Computed values

MACE-MPA-0 (machine-learned potential) gives orthorhombic InGa6P7 in Imm2, #44 a cell volume per atom of 21.7 Å³ per atom.

HSE06 predicts that tetragonal MgSnZn2Te4 in I-4, #82 has a cell volume per atom of 34.0 Å³ per atom.

MACE-MPA-0 (machine-learned potential) predicts that NbTiN in P31m has a cell volume per atom of 13.1 Å³ per atom.

r²SCAN+D3(BJ) gives monoclinic ZrTi3Si4 in Cm, #8 (under uniaxial strain of +1% in the [100] direction) a cell volume per atom of 15.3 Å³ per atom.

LDA predicts that orthorhombic ZrSi2 (zirconium disilicide) in Cmcm, #63 has a cell volume per atom of 16.1 Å³ per atom. Experiment gives ZrSi2 (Cmcm) a volume of 16.79 Å³/atom (diffraction).

HSE06 gives ZrTaZn4 in F-43m a cell volume per atom of 15.8 Å³ per atom.

Stillinger-Weber (force field) gives tetragonal Zn4S3Se in P-4m2, #115 (external pressure of 4 GPa) a cell volume per atom of 19.8 Å³ per atom.

r²SCAN gives rhombohedral Ba2SrMn2O8 in R-3m, #166 a cell volume per atom of 15.1 Å³ per atom.

PBEsol gives tetragonal GaN (gallium(III) nitride) in P4_2/mnm, #136 (external pressure of 12 GPa) a cell volume per atom of 11.2 Å³ per atom. In the lab, GaN (P63mc) at ambient pressure shows a volume of 11.52 Å³/atom (diffraction).

rMS-RPBEl gives α-elemental boron in R-3m, #166 (under uniaxial strain of -0.75% in the [11-20] direction) a cell volume per atom of 7.3 Å³ per atom. When unstrained B (R-3m) is measured, the volume is 7.32 Å³/atom (diffraction).

r²SCAN+D3(BJ) predicts that CsYHgBr6 in P312 (at 3 GPa) has a cell volume per atom of 33.8 Å³ per atom.

r²SCAN predicts that orthorhombic ZrRhPdAg in Pmmm, #47 has a cell volume per atom of 16.3 Å³ per atom.

MACE-MPA-0 (machine-learned potential) predicts that orthorhombic HfZrAu2Al2 in Amm2, #38 (remark: doubtful: it relaxed to a cell whose proportions differ from the given one's by over 8%) has a cell volume per atom of 18.5 Å³ per atom.

r²SCAN predicts that rhombohedral RuCo2Ni2 in R-3m, #166 ((0001) plane strained biaxially by -0.8%) has a cell volume per atom of 11.3 Å³ per atom.

PET-OMat-S (machine-learned potential) gives Ca2ZnRu2 in C2/m a cell volume per atom of 20.9 Å³ per atom.

rev-vdW-DF2 predicts that trigonal Nb2C (niobium subcarbide) in P-3m1, #164 has a cell volume per atom of 14.0 Å³ per atom.

r²SCAN predicts that tetragonal Ti3Ge in I4/mmm, #139 has a cell volume per atom of 16.1 Å³ per atom.

PBEsol predicts that tetragonal MgGaP in P4/nmm, #129 has a cell volume per atom of 19.0 Å³ per atom.

AM05 predicts that orthorhombic Pb2ZnSSe2 in Imm2, #44 has a cell volume per atom of 26.9 Å³ per atom.

LDA predicts that CaCuBN in P4/nmm has a cell volume per atom of 11.6 Å³ per atom.

rev-vdW-DF2 predicts that orthorhombic TiMoSi4 in F222, #22 has a cell volume per atom of 13.9 Å³ per atom.

HSE06 gives monoclinic BaAuO2 in C2/m, #12 a cell volume per atom of 18.0 Å³ per atom.

HSE06 predicts that tetragonal Co3GaAl2 in P4/mmm, #123 has a cell volume per atom of 11.2 Å³ per atom.

TM predicts that tetragonal B4PAsSb2 in I-42m, #121 ((001) plane strained biaxially by +1.5%) has a cell volume per atom of 15.2 Å³ per atom.